Calculations on tetragonal sodium lanthanum titanate (NaLaTi<sub>2</sub>O<sub>6</sub>) in I-42m (uniaxial strain ε = -2.25% along [001]) with PBEsol yield an energy relative to the unstrained cell of 5.618 meV/atom and a uniaxial stress, positive in tension of -7.050 GPa.
Calculations on rhombohedral GaScO<sub>3</sub> in R3c (uniaxial strain ε = -0.8% along [11-20]) with PBE yield a lattice constant a of 5.233 Å, a lattice constant c of 13.99 Å, a density of 4.914 g/cm³, a mean distance to the nearest neighbour of 1.976 Å, a shortest distance from O to its first shell of neighbours of 1.949 Å and a longest distance from O to its first shell of neighbours of 2.192 Å.
With rigid-ion Morse (force field), we obtain for tetragonal Ba<sub>2</sub>ZrSnO<sub>6</sub> in P4/mmm a bulk modulus of 166 GPa.
With GFN1-xTB (tight binding), we obtain for fcc copper a volume of 14 Å³/atom. As measured, it has a volume of 11.81 Å³/atom (diffraction).
With PBEsol, we obtain for tetragonal In<sub>2</sub>Al<sub>5</sub>As<sub>7</sub> in I-4m2 ((110) plane strained biaxially by +3%) a lattice constant a of 4.097 Å, a lattice constant c of 41.73 Å, a density of 4.224 g/cm³, a mean distance to the nearest neighbour of 2.513 Å, a shortest distance from As to its first shell of neighbours of 2.487 Å and a longest distance from As to its first shell of neighbours of 2.633 Å.
Calculations on trigonal Zn<sub>4</sub>Ta<sub>2</sub>O<sub>9</sub> in P-3c1 ((0001) plane strained biaxially by -1%) with PET-MAD-S 1.6 (machine-learned potential) yield a volume of 11 Å³/atom.
With LDA, we obtain for trigonal Hg<sub>6</sub>S<sub>3</sub>SeTe<sub>2</sub> in P3m1 (in the Cd<sub>6</sub>S<sub>3</sub>SeTe<sub>2</sub> lattice) a mean distance to the nearest neighbour of 2.556 Å and a mean distance from the Hg site to its 4 nearest neighbours of 2.605 Å.
With PET-MAD-S 1.6+D3(BJ) (machine-learned potential), we obtain for trigonal InGaAlN<sub>3</sub> in P3m1 ((0001) plane strained biaxially by -0.75%) an energy relative to the unstrained cell of 1.591 meV/atom and a mean in-plane stress, positive in tension of -2.843 GPa.
With LDA, we obtain for cubic lead hafnate a volume of 14 Å³/atom. As measured, PbHfO3 (Pbam) has a volume of 13.97 Å³/atom (diffraction).
Calculations on tetragonal Fe<sub>2</sub>PtNi<sub>5</sub> in P4/mmm (uniaxial strain ε = +1% along [001]) with PET-OMat-S (machine-learned potential) yield a volume of 12 Å³/atom.
Calculations on In2GaBN4 in P3m1 with PBEsol yield a density of 6.328 g/cm³, a mean distance to the nearest neighbour of 1.877 Å, a lattice constant a of 3.218 Å, a lattice constant c of 21.43 Å and a mean distance from the B site to its 4 nearest neighbours of 1.820 Å.
With BLYP, we obtain for orthorhombic Ir<sub>2</sub>Pt<sub>3</sub>PdSi<sub>3</sub> in Amm2 (in the Co<sub>2</sub>Pt<sub>3</sub>PdSi<sub>3</sub> lattice) a density of states within about 0.2 eV of the Fermi level of 0.511 states/eV per atom.
With MACE-MPA-0 (machine-learned potential), we obtain for orthorhombic ordered Sn<sub>0.4</sub>Si<sub>0.6</sub> in Imm2 ((100) plane strained biaxially by +0.5%) an energy relative to the unstrained cell of 0.437 meV/atom and a mean in-plane stress, positive in tension of 0.544 GPa.
Calculations on rhombohedral ordered ZnS<sub>0.5</sub>Se<sub>0.5</sub> in R3m with PBEsol yield an energy relative to the P3m1 structure of -3.30 meV/atom.
With B3LYP, we obtain for monoclinic ordered Sc<sub>0.5</sub>Al<sub>0.25</sub>In<sub>0.25</sub>N in Cm a calculated smallest direct gap of 3.098 eV.
Calculations on cubic Ni<sub>7</sub>Pt in Fm-3m with PBE yield a density of states within about 0.2 eV of the Fermi level of 1.622 states/eV per atom, a spin polarisation near the Fermi level of -78.70 % and a largest spin moment on one atom of 0.800 μB.
Calculations on Au4In7Sn in P-43m with PBE yield an energy of formation of -0.2 eV/atom.
With PBEsol, we obtain for cubic germanium monosulfide (GeS) in Fm-3m (in the GeSe lattice) a bulk modulus of 43 GPa. When unstrained GeS (alpha-SnS type, Pnma) is measured, the bulk modulus is 40.7 GPa.
With PBE+D3(BJ), we obtain for orthorhombic ordered Mo<sub>0.75</sub>W<sub>0.25</sub>Se<sub>2</sub> in Pmm2 (+1.5% (010) biaxial strain, out-of-plane dimension fixed) a mean distance to the nearest neighbour of 2.538 Å, a shortest distance from Se to its first shell of neighbours of 2.536 Å and a longest distance from Se to its first shell of neighbours of 2.543 Å.
With PBE0, we obtain for 2H-tungsten telluride a calculated band gap of 1.9 eV. Measurements on WTe2 (1T' monolayer, Pmn21) find a band gap of 0.06 eV (monolayer, film, ARPES).
Calculations on ZrMoN2 in P-3m1 with PBEsol yield a volume of 11 Å³/atom.
Calculations on trigonal ordered Sn<sub>0.125</sub>Si<sub>0.875</sub>C in P3m1 (under +6.75% shear between [11-20] and [0001]) with HSE06@PBE yield a calculated band gap of 1.3 eV.
With r²SCAN, we obtain for tetragonal Ca<sub>3</sub>LaGe<sub>8</sub> in P-4m2 ((100) plane strained biaxially by +1%) a volume of 24 Å³/atom.
Calculations on anatase-type stannic oxide ((100) plane strained biaxially by -4.5%) with rigid-ion Morse (force field) yield an energy relative to the unstrained cell of 68.57 meV/atom and a mean in-plane stress, positive in tension of -20.38 GPa.